Crystal & Symmetry & Case & Functional & Remark & Result & experimental value \\
\hline
ScHfZn2(110) surface & Fm-3m, No. 225 & 4.6 Å slab & PET-OMAD-S (machine-learned potential) & - & surface energy 1.50 J m-2 & - \\
Li2TiN2 & P-3m1 & (11-20) surface, 7.6 Å film & PBEsol & - & surface energy 1.85 J m-2 & - \\
ordered Hf0.5Zr1.5Pd & P4mm, No. 99 & - & r2SCAN-L & - & density of states within about 0.4 eV of the Fermi energy 0.724 states/eV per atom & - \\
K2CO3 & P21/c, No. 14 & neutral K-site vacancy (12-fold site), periodic cell with 24 atoms & r²SCAN & - & total spin magnetic moment of the cell 1 μ_B; largest atomic spin magnetic moment 0.092 μ_B & - \\
Sc7Si2Te2 & Imm2, No. 44 & Br replacing Te (7-fold site), site fraction 1/6 & r²SCAN & - & ΔE_sub 0.41 eV & - \\
MnPd2In(110) surface & Fm-3m, No. 225 & 4.5 Å slab & AM05 & - & work function φ 4.24 eV & - \\
AlSiP3(001) surface & Pnma, No. 62 & 6.1 Å slab & HSE03 & - & ionization potential (IP) 5.44 eV & - \\
CsLaTe2 & P63/mmc & - & HSE06 & - & calculated largest eigenvalue gap in the neighborhood of the Fermi level 2.313 eV; calculated E_gap (HOMO-LUMO) 2.313 eV & - \\
Ga7AlSiAs7 & P1, No. 1 & close dopant pair & PBEsol & doubtful & E_int of the pair (< 0 for attraction) 0.004 eV & - \\
CsKMgPb & Ama2, No. 40 & Na replacing K, site fraction 1/8 & LDA & doubtful: it includes the strain energy of another functional's geometry & ΔE_sub 0.29 eV & - \\
CoNiCu5 & C2/c, No. 15 & - & MACE-MPA-0 (machine-learned potential) & - & v_t (polycrystal) 2.554 km/s; Debye temperature (elastic) 375.7 K & - \\
ε-GaSe & - & Bi replacing Ga (site 1 of 2), site fraction 1/16 & CAM-B3LYP & - & calculated largest eigenvalue gap in the neighborhood of the Fermi level 3.763 eV; calculated E_gap (HOMO-LUMO) 3.763 eV & undoped GaSe (layered bulk, P-6m2): band gap = 2.1 eV (photoluminescence) \\
Ru2Al3 & I4/mmm & (110) surface, 8.7 Å film & r2SCAN+rVV10 & - & density of states within about 0.2 eV of the Fermi energy 0.430 states/eV per atom & - \\
NbMo7 & P4/mmm, No. 123 & Ti replacing Mo (site 1 of 4), site fraction 1/28 & r²SCAN & - & density of states within about 0.4 eV of the Fermi energy 0.488 states/eV per atom & - \\
VPtGa(100) surface & I4mm, No. 107 & 9.7 Å slab & HSE06 & - & work function φ 4.28 eV & - \\
Ba2CuWO6 & I4/mmm, No. 139 & Cl replacing O (5-fold site), site fraction 1/24 & r2SCAN+rVV10 & - & ΔE_sub 1.87 eV & - \\
HfPtAl & P-62c & - & r2SCAN+D3(BJ)-ATM & - & density of states within about 0.4 eV of the Fermi energy 0.359 states/eV per atom & - \\
RbVOBr4 & C2, No. 5 & neutral O-site vacancy, periodic cell with 28 atoms & LDA+U & - & total spin magnetic moment of the cell 1.999 μ_B; largest atomic spin magnetic moment 1.171 μ_B & - \\
YGa3(111) surface & Pm-3m, No. 221 & 12.2 Å slab & PBEsol & - & work function φ 3.95 eV & - \\
TaMo4Se10 & P1 & sheet, 2 layers & r²SCAN & - & density of states within about 0.2 eV of the Fermi energy 0.332 states/eV per atom & - \\
Pd2AgSb(110) surface & Fm-3m, No. 225 & 11.4 Å slab & r²SCAN & - & work function φ 4.62 eV & - \\
In2GaSb3 & P3m1, No. 156 & neutral Sb-site vacancy (site 3 of 6), 36-atom supercell, referenced to the pure elements & PBEsol & doubtful & defect formation energy 2.24 eV & - \\
chalcopyrite-type CuPN2 & - & Rh replacing P, 10% Rh doping & DSH & doubtful & calculated largest eigenvalue gap in the neighborhood of the Fermi level 1.919 eV & - \\
Na2PSe3 & Cmce & Si substituting for P, 1 in 4 & r²SCAN & - & ΔE_sub 0.28 eV & - \\